Computed values

Calculations on orthorhombic LaBiIn2O6 (space group Pmn21) with r2SCAN yield an average bond length from Bi to its 8 closest atoms of 2.615 Å. With PBEsol, we obtain for monoclinic Ba6O5F (space group C2/m) a DOS within ~0.4 eV of EF of 0.180 states/eV per atom, a shear modulus (VRH average) of 35.04 GPa, a Young's modulus (Voigt–Reuss–Hill average) of 90.55 GPa, a Poisson's ratio from the Hill-averaged bulk and shear moduli of 0.292, a longitudinal wave speed cL in a polycrystal of 4.383 km/s and a polycrystalline transverse sound velocity of 2.375 km/s. With PBEsol, we obtain for the (100) surface of ScZnSn (space group Pnma) (13.3 Å film) a workfunction of 4.37 eV. Calculations on the (100) surface of TlHgCl3 (space group Pnma) (9.1 Å film) with HISS yield a theoretical bandgap energy of 4.27 eV. In experiments on bulk TlHgCl3 (Pnma), the band gap is 2.74 eV (single crystal, 292 K, optical absorption edge). With SG4, we obtain for orthorhombic Sr4Pd3Au5Sn2Ge6 (space group Fmm2) (remark: doubtful: it includes the strain energy of another functional's geometry) an E_form of -0.61 eV/atom. Calculations on a neutral vacant N site (VN) in orthorhombic Zr3IrN (space group Cmcm) (30-atom cell, μi = μi(pure element)) with PET-OMAD-S (machine-learned potential) yield a formation energy E_f of 4.17 eV. Calculations on tetragonal TiPt7 (space group I4/mmm) with HSE06 (remark: doubtful: it includes the strain energy of another functional's geometry) yield an E_form of -0.56 eV/atom. Calculations on the (110) surface plane of orthorhombic Pu (space group Fddd) (10.3-Å-thick slab) with v2-sregTM yield a DOS within ~0.2 eV of EF of 2.371 states/eV per atom. With PBEsol, we obtain for Zr2Rh2In (space group P4/mbm) (remark: without LO-TO splitting) a maximum zone-center phonon frequency (no LO-TO splitting) of 229 cm^-1. Calculations on a neutral Ag-on-Pd antisite defect (AgPd) in tetragonal Pd4Ag3Te (space group I4/mmm) (32-atom cell, μi = μi(pure element)) with PET-MAD-S 1.6 (machine-learned potential) yield a formation energy E_f of 0.44 eV. With TM, we obtain for the (110) surface of TiVAl2 (space group P4/mmm) (3.8 Å film) a net magnetic moment μ of 0.18 μ_B/atom. With PBEsol, we obtain for a neutral vacant Ru site (VRu) in orthorhombic LaRu2GeN (space group Cmcm) (30-atom cell, μi = μi(pure element)) a formation energy E_f of 1.54 eV. With HSE06, we obtain for the (11-20) surface plane of trigonal IrAg2CuAl4 (space group P3m1) (6.3-Å-thick slab) (remark: doubtful: it includes the strain energy of another functional's geometry) a surface energy of 1.31 J/m². With r2SCAN+D4, we obtain for the (11-20) surface of BaSrTe2 (space group R3m) (4.7 Å film) a surface energy of 0.53 J/m². Calculations on substitutional Ru on the Cu site (RuCu) (site 2 of 2) in tetragonal Cu3AsSe4 (space group I-42m) (1-in-12 replacement) with BLYP (remark: doubtful: it includes the strain energy of another functional's geometry) yield a substitutional energy of 0.21 eV. Calculations on tetragonal Zr5AgIn4 (space group P4/mmm) with mBEEF yield a DOS within ~0.2 eV of EF of 0.614 states/eV per atom. With r2SCAN+rVV10, we obtain for a neutral Sn-on-Mo antisite defect (SnMo) (site 2 of 2) in monoclinic Mo2SnSe6 (space group Cm) (cell size N_atoms = 27) an average outward breathing displacement of the defect's nearest neighbours of 0.116 Å and a largest atomic shift in the host crystal of 0.751 Å. Calculations on a (110) film of Ca2PdAu (about 10 Å thick, with Mg for the outermost Ca) with MS-B86bl (remark: doubtful) yield a DOS within ~0.2 eV of EF of 0.395 states/eV per atom. Calculations on tetragonal RuIrO4 (space group I41md) with SevenNet-0 (machine-learned potential) (remark: without LO-TO splitting) yield a maximum zone-center phonon frequency (no LO-TO splitting) of 632 cm^-1. With optB86b-vdW, we obtain for substitutional Zr on the Hf site (Zr_Hf) (6-fold site) in monoclinic Hf10VSnSb4 (space group C2) (1-in-20 replacement) a DOS within ~0.4 eV of EF of 0.821 states/eV per atom. With r2SCAN, we obtain for a neutral Al-on-La antisite defect (AlLa) in rhombohedral LaRuPd2Al4 (space group R-3m) (cell size N_atoms = 32) a DOS within ~0.4 eV of EF of 0.409 states/eV per atom. With r2SCAN, we obtain for a neutral Pd vacancy (site 3 of 4) in LaHf2Pd9 (space group P4/mmm) (24-atom cell) a DOS within ~0.4 eV of EF of 0.133 states/eV per atom. Calculations on a neutral Ga-on-Ca antisite defect (GaCa) in tetragonal Ca2ZnGa7 (space group P-4m2) (30-atom cell, μi = μi(pure element)) with r2SCAN yield a formation energy E_f of 2.92 eV. With DSH, we obtain for a neutral S interstitial in Mg2STe (space group I-42d) (32-atom cell) a theoretical largest spacing between adjacent energy levels near the Fermi level of 3.519 eV and a theoretical gap between the highest occupied and lowest unoccupied levels of 3.519 eV. With r2SCAN+rVV10, we obtain for a neutral vacant Zn site (VZn) (12-fold site) in tetragonal NiAg2Zn5 (space group I4/mmm) (cell size N_atoms = 32) a DOS within ~0.4 eV of EF of 0.259 states/eV per atom. With LDA, we obtain for substitutional Sb on the Hf site (SbHf) (next to 6 Se) in a sheet of Hf3Zr2S4Se6 (1-in-6 replacement) (remark: doubtful: it includes the strain energy of another functional's geometry) a substitutional energy of 4.02 eV. With r2SCAN, we obtain for hexagonal GdPd2Si3 (space group P6/mmm) a longitudinal wave speed cL in a polycrystal of 4.928 km/s, a polycrystalline transverse sound velocity of 2.211 km/s and a Debye temperature derived from elastic moduli of 292.4 K. With PBEsol, we obtain for substitutional Re on the Fe site (ReFe) in cubic FeSi (space group Pm-3m) (1-in-16 replacement) a DOS within ~0.4 eV of EF of 0.292 states/eV per atom. Calculations on tetragonal SrGa2S4 (space group I422) with PBEsol yield a mh* (harmonic average over directions) of 0.827 m0, a shear modulus (VRH average) of 24.18 GPa, a Young's modulus (Voigt–Reuss–Hill average) of 60.16 GPa, a stiffness matrix element C11 of 61.27 GPa, a stiffness matrix element C12 of 23.05 GPa and a stiffness matrix element C13 of 19.49 GPa. Calculations on a sheet of InGaSe2 (space group P3m1) (1 layer) with LDA yield a theoretical bandgap energy of 1.43 eV. With r2SCAN, we obtain for the (001) surface plane of monoclinic Pt3Ge2Si2 (space group C2/m) (5.0-Å-thick slab) a surface energy of 1.08 J/m². Calculations on the (010) surface of Tl2HgSe2 (space group Pbam) (11.4 Å film) with r2SCAN yield a surface energy of 0.25 J/m².